[ωB97M-V//PBE0-D3(BJ)] gas-phase reaction BCl2(OEt) → BCl2(OH) + C2H4 (remark: not checked against measurements): reaction enthalpy at 298 K = 63.6 kJ mol⁻¹, free energy change ΔG for the reaction at 298 K, 1 bar = 18 kJ mol⁻¹, free energy change ΔG for the reaction at 500 K, 1 bar = -15 kJ mol⁻¹, free energy change ΔG for the reaction at 700 K, 1 bar = -47 kJ mol⁻¹
[HSE06] single oxygen vacancy with 2 extra H near the amorphous SiO2/amorphous InGaZnO4 heterointerface (model 2), 2.3 Å deep in a-InGaZnO4, measured from interface 1 (remark: one site in one model; shallow levels aren't counted; the passivant doesn't stay bonded at the defect; the defect moves or rebonds away from this site; its depth differs with its charge): charge state stable throughout the band gap of amorphous InGaZnO4 = 4 e
[r2SCAN] hexagonal lanthanum oxide, silver interstitial (Ag_{i}) (remark: the spin is unsure; a lower state may be missing): number of unpaired electrons (q = +3) = 2, number of unpaired electrons (q = +2) = 1, number of unpaired electrons (q = +1) = 0.0, number of unpaired electrons (q = -1) = 0.0, m_loc(Ag), q = +3, PAW-sphere projection = 0.44 Bohr magnetons, m_loc(Ag), q = +2, PAW-sphere projection = 0.27 Bohr magnetons
[r²SCAN+rVV10] free-standing (010) slab of antipolar orthorhombic (Pbca) HfO2 with 6 cation layers, Miller indices referred to a 10.0 × 5.2 × 5.0 Å cell, 5 H2O adsorbed per 50 Å² surface cell on each side (remark: not checked against measurements; some molecules are loosely bound and turn easily; sensitive to the arrangement of H): absolute vacuum-level difference between the two surfaces = 0.00 eV, ionization energy shift with respect to the bare film (referenced to the bulk band edge, average of both faces) = -3.34 eV
[r2SCAN] gadolinium- and fluorine-doped tetragonal Hf0.5Zr0.5O2 (space group P42/nmc) with Gd on 6.25% of the cation sites and F on 3.12% of the anion sites, fully relaxed Hf15Zr15Gd2O62F2 supercell, one special quasi-random structure (remark: the same calculation in r2SCAN+rVV10 missed its lab check; the tetragonal cell is distorted, and is tetragonal only on average): average clamped static dielectric constant = 38.0, lowest principal low-frequency permittivity at constant strain, electronic plus ionic = 20.3, middle eigenvalue of the static dielectric tensor at fixed strain = 38.3, maximum principal value of the clamped static dielectric tensor (constant strain) = 55.4
[DD-PBE0 on r²SCAN+rVV10 geometries] neodymium indate [#62] (remark: 4f levels left out): theoretical electronic band gap = 4.67 eV [experiment: optical gap 4.13 eV (powder, diffuse reflectance)]
[ωB97M-V//ωB97X-D3(BJ)] gas-phase dissociation IrCp(CO)(PMe3)⁻ → IrCp(PMe3)⁻ + CO (remark: not checked against measurements; the ion is at best metastable; a dipole-bound anion wouldn't show in this basis): E_diss at 0 K = 1.80 eV
[r²SCAN + defect scattering theory] titanium disilicide [#70], substitutional molybdenum impurity at the silicon site (Mo_{Si}), axes labelled so that c > b > a (remark: not checked against measurements): Tr(Δρ0)/(3c) (c → 0) = 29.1 μΩ cm per at.%, a-axis residual resistivity per atomic percent in the dilute limit = 28.5 μΩ cm per at.%, dilute-limit defect resistivity per at.% for current along b = 27.3 μΩ cm per at.%, out-of-plane (c-axis) residual resistivity per at.%, dilute limit = 31.6 μΩ cm per at.%
[one-shot HSE06 on r²SCAN+rVV10 orbitals and geometries] free-standing Hf0.5Zr0.5O2 slab (parent phase: monoclinic P21/c, orientation: (-101), cation layers: 8), alternating Hf/Zr layers, coverage of 1 NH3 per 35 Å² surface cell on each side (remark: not checked against measurements; sensitive to the arrangement of H; the k-mesh can miss a band edge): two-surface average ionization energy (IE) = 5.16 eV
[r²SCAN+rVV10] galena (lead sulfide), tantalum interstitial (Ta_{i}): dNN(Ta–S) at q = +5 = 2.31 Å
[LDA] polar orthorhombic (Pca21) ZrO2 with Sn on 18.8% of the cation sites, fully relaxed Zr26Sn6O64 supercell, one special quasi-random structure (remark: not checked against measurements; uncertain, as one strain is very soft): K_VRH = 180 GPa, shear modulus G (VRH) = 100 GPa
[PBEsol] monoclinic (P21/c) ZrO2 with Zn on 9.38% of the cation sites and compensating vacancies on 4.69% of the O sites, stress-free, one quasi-random Zr29Zn3O61 cell (remark: not checked against measurements): shortest axis of the pseudocubic unit cell = 5.142 Å, intermediate pseudo-cubic cell parameter = 5.157 Å, long-axis lattice parameter of the pseudocubic cell = 5.298 Å
[r2SCAN] asymmetric (1 0 0)/(0 1 0) GB (θ = 90°) in NiSi with the MnP structure: largest-hole radius (distance to nearest atomic nucleus) = 2.12 Å
[PBEsol] polar orthorhombic (Pca2_1) HfO2, La on 3.12% of cation sites, Sc on 3.12% of cation sites, compensating O vacancies on 1.56% of O sites, mechanically free, single SQS configuration Hf30LaScO63, uniform polarization flip, spacer layers turn polar and polar layers turn into spacers (remark: the same calculation in r2SCAN+rVV10 missed its lab check; another path to the same state is lower; real films switch at far lower fields): Ec,int from the path's maximum slope, forward direction = 16.5 MV/cm, intrinsic coercive field from the maximum slope of the switching path, backward = 14.5 MV/cm
[transition-state theory on rev-vdW-DF2//r²SCAN+rVV10] pristine Ru(0001), reaction [C4H9S]* + HfCp(OMe)3 → OMe* + [C4H9S]Hf(C5H5)(OMe)2 (HfCp(OMe)3 = (cyclopentadienyl)trimethoxohafnium) at a full inhibitor layer of butanethiol (bound by BuSH → C4H9S* + ½ H2; 5.7 per nm²), 1.57 nm² supercell, gas pressure 10 Pa (remark: not checked against measurements; from a constrained structure, not a true saddle; with estimated vibrations): log10(k/s⁻¹) from the adsorbed state at 250 °C = -56.2
[HSE06 on r²SCAN geometries] a-In-Ga-O (cation ratio In:Ga = 3:1), O atom (bonded to 3 In; 3.06 Å from the defect) at an O vacancy (charge +2; the missing O was bonded to 4 In; nearest metals In at 2.0 Å, In at 2.2 Å, In at 2.3 Å, In at 3.0 Å and Ga at 3.2 Å) (remark: such values missed their lab check; a learned potential made the glass; the sign means little, as η is near 1): electric quadrupole coupling constant C_Q of the O-17 nucleus = 4.40 MHz